First-principles data

[r2SCAN] AlCoV6 (#200), spin-orbit: if heavy: ω_log (r2SCAN, with any SOC correction) = 23.2 meV, clean-limit London penetration depth (r2SCAN, with any spin-orbit correction) = 93 nm, intrinsic coherence length ξ0 = 9 nm, superconducting gap variation across the Fermi surface (r2SCAN, SOC-corrected where applicable) = 25 %, λ × mean-squared phonon energy from r2SCAN (SOC correction included, if any) = 599 meV²
[PBEsol] Be2Au2Y (#129): mass density = 10.46 g/cm3, energy relative to the most stable decomposition products = 42 meV atom⁻¹, density of states at the Fermi level = 0.50 per eV per atom
[r2SCAN] Be2B2O5 (#8): E_f = -2.68 eV/atom
[r2SCAN] GaCoIr2 (#139), spin polarisation off: average volume per atom = 13.1 Å³ per atom
[PBEsol] CdPt4PdRa4 (#12): E_f = -0.53 eV/atom
[r2SCAN] Lu3O4F (#15), (310)-oriented surface (remark: perhaps lowered by a distortion): surface energy per unit area = 0.84 J m-2
[vdW-DF3-opt2] MoTe2 (P21/m): E_f = -0.24 eV/atom; vs experimental value: formation enthalpy -84 kJ/mol (powder, 298.15 K, quoted from O'Hare and Hope)
[r2SCAN] MnAg7 (Fm-3m): mass density = 9.79 g/cm3, energy relative to the most stable decomposition products = 42 meV atom⁻¹, E_coh = 2.88 eV/atom, density of states at the Fermi level = 0.33 per eV per atom
[r2SCAN+rVV10] Ag3Ge5P6 (I-43m), (110) surface (remark: may be polar): surface energy per unit area = 1.15 J m-2
[r2SCAN+rVV10] SnBa3S (#62): average volume per atom = 41.4 Å³ per atom
[r2SCAN+U, with HSE06's ε∞] CuSr2O3 (#71): static dielectric constant ε0 = 11.6
[AMSET without the carriers' screening of phonons (r2SCAN's bands fitted to HSE06's, with spin-orbit coupling)] AlAuGeTe4 (#82), temperature: 600, bands: hse06, carriers: holes, doping: 19: Seebeck coefficient calculated with AMSET at 600 K and a hole concentration of 10¹⁹ cm⁻³ = 250 μV K⁻¹, AMSET-calculated p-type power factor maximized over carrier concentration at 600 K = 17.1 μW/(cm K²), maximum p-type power factor along the best axis at 600 K from AMSET = 18.0 μW/(cm K²), AMSET peak σS² along the most favorable axis divided by σS² along the least favorable axis at equal p-type doping and 600 K = 1.1, p-type zT_max at 600 K for an assumed κ_lat = 0.55
[r2SCAN] HoAlB4 (Pbam) (remark: 4f moments left out): magnetic moment per atom = 0.00 μB/atom
[r2SCAN] GaZnCu2Si2P3S3 (#144): E_f = -0.52 eV/atom
[r2SCAN] Pb4Zr3TiO12 (R3m), (10-14) surface: surface energy per unit area = 1.08 J m-2
[Boltzmann equation in r2SCAN] Bi2P3N7 (P-421m), temperature: 300: average lattice thermal conductivity at 300 K (r2SCAN) = 3.59 W/m-K, minimum over directions of the lattice thermal conductivity κl at 300 K from r2SCAN Boltzmann transport = 2.47 W/m-K, lattice thermal conductivity anisotropy ratio κ_max/κ_min at 300 K (BTE, r2SCAN) = 1.68, mean phonon Γ/ω (r2SCAN, 300 K) = 1.5 %, relative coherence contribution to the lattice thermal conductivity at 300 K (BTE, r2SCAN) = 14.81 %
[r2SCAN] Sc2PdB3C3Bi (P3): E_f = -0.45 eV/atom
[r2SCAN+DMFT at 600 K] ReNbCrBa2KO9 (#186) (remark: with mostly assumed scattering): paramagnetic-state electron thermal conductivity at 600 K from dynamical mean-field theory = 3.1 W/m-K, paramagnetic-state power factor at 600 K from dynamical mean-field theory = 1.8 μW/(cm K²)
[r2SCAN] BeAl2SiO6 (I41/amd): E_f = -3.15 eV/atom
[r2SCAN] Na2TaNbO4 (Pm): bulk modulus B = 141 GPa
[r2SCAN] MgTiP2O8 (#12): mass density = 3.30 g/cm3, energy relative to the most stable decomposition products = 34 meV atom⁻¹, E_coh = 5.77 eV/atom
[Boltzmann transport at a constant relaxation time (r2SCAN's bands fitted to HSE06's, with spin-orbit coupling)] Cd2ScLaLi2Sb4 (#164), temperature: 300, bands: hse06: intrinsic (undoped) thermoelectric power at 300 K = 25 μV K⁻¹
[r2SCAN] Si5Se6S4 (I-4): mass density = 2.27 g/cm3, energy relative to the most stable decomposition products = 27 meV atom⁻¹, E_coh = 3.95 eV/atom
[r2SCAN] Mo2LaTlO8 (#82): average volume per atom = 15.4 Å³ per atom